Task: estimate the DFT-PBEsol result for Ga4Al4Sb7As (R3m).
Answer: formation energy from the elements -0.1 eV/atom

Q: What does PET-MAD-S 1.6 (machine-learned potential) give for C14 SrMg2 (P63/mmc)?
A: The average volume per atom is 32 A^3/atom.
In the lab, it shows a volume of 31.40 Å³/atom (diffraction).

Task: estimate the PET-MAD-S 1.6+D3(BJ) (machine-learned potential) result for Sc4InGa2AlN8 (Cm).
Answer: formation energy from the elements -1.4 eV/atom

Q: What does WC give for the (001) surface of TiO2 (Pnma) (4.5 Å film)?
A: The theoretical minimum direct band gap is 2.192 eV.
In the lab, bulk TiO2 (anatase, I41/amd) shows a smallest direct gap of 3.98 eV (experiment quoted from earlier work).

Task: estimate the DFT-PBEsol result for a neutral Al vacancy (4-fold site) in sillimanite (Al2SiO5) (Pnma) (32-atom cell, from the pure elements).
Answer: energy of formation 13.0 eV

Q: What does HSE06@PBE give for a sheet of SnPbO2 (P4/nmm) (4 layers)?
A: The IP is 5.2 eV.

Task: estimate the PBE+D3(BJ) result for neutral P_As in Al2PAs (P-4m2) (32-atom cell, μ_i = μ_i(pure element)).
Answer: energy of formation -0.4 eV

Task: estimate the DFT-r2SCAN result for neutral V_Sc in wolframite-type scandium tantalate (24-atom supercell).
Answer: mean outward NN displacement Δr around the defect 0.114 Å and maximum displacement of a host atom from its unrelaxed position 0.260 Å

Q: What does HSE06@PBE give for an isolated sheet of SnGe2Sb6Se6Te6?
A: The theoretical band gap E_g is 1.0 eV.

Task: estimate the DFT-PBE result for Ca substituting for La in La2NP (R-3m) (1 in 14).
Answer: a 3.967 Å, unit-cell parameter c 20.01 Å, ⟨d_NN⟩ (dopant site, 6-fold coordination) 2.933 Å and change in average atomic volume -0.252 %

Task: estimate the DFT-PBEsol result for Sb substituting for Ge in a sheet of GeSc2Te4 (1 in 4) (remark: doubtful: the moment doesn't fit the electron count, so bands are partly filled on this k-mesh).
Answer: total magnetization of the cell 0.770 Bohr magnetons and highest spin moment of any atom 0.055 Bohr magnetons

Q: What does DFT-r2SCAN give for MoSi4C5 (P3m1)?
A: The near-Fermi-level density of states (DOS, window half-width ≈ 0.4 eV) is 0.216 states/eV per atom.

Q: What does MEAM (force field) give for the (110) face of molybdenum (Mo) (Im-3m) (d_slab = 15.7 Å)?
A: The surface formation energy is 2.8 J m⁻².
Experimentally, Mo (Im-3m) has a mean surface energy of 1.96 J/m² (solid at melting point).

Q: What does PBEsol+D3 give for AuGa (Pnma)?
A: The near-Fermi-level density of states (DOS, window half-width ≈ 0.2 eV) is 0.235 states/eV per atom.

Q: What does SevenNet-l3i5 (machine-learned potential) give for a neutral Se vacancy in a sheet of SnSSe (36-atom cell, from the pure elements)?
A: The energy of formation is 0.4 eV.

Task: estimate the DFT-PBEsol result for the (11-20) face of MgCdSSe (P3m1) (d_slab = 8.3 Å).
Answer: IP 6.1 eV